When the aluminum gallium nitride AlGa₅N₆ (P6̄m2, #187) is calculated with HSE06, the theoretical min. direct gap is 2.916 eV. We ran HSE06@PBE on the gallium aluminum oxide GaAlO₃ (R3m, #160) ((112̄0)-plane biaxial strain: +1.6%) and found that its theoretical min. direct gap is 4.570 eV. Experiment gives GaAlO3 (alloy, R-3c) a band gap of 6.45 eV (film, XPS energy-loss onset). We ran LDA on Sn4S5Se3 (Cm) (-1% biaxial strain in the (001) plane) and found that its theoretical min. direct gap is 0.374 eV. Experimentally, unstrained SnS1.25Se0.75 (alloy, P-3m1) has an optical gap of 1.71 eV (300 K, piezoreflectance). We ran PBEsol on AgCuCl2 (R-3m) (at 8 GPa) and found that its theoretical min. direct gap is 0.384 eV.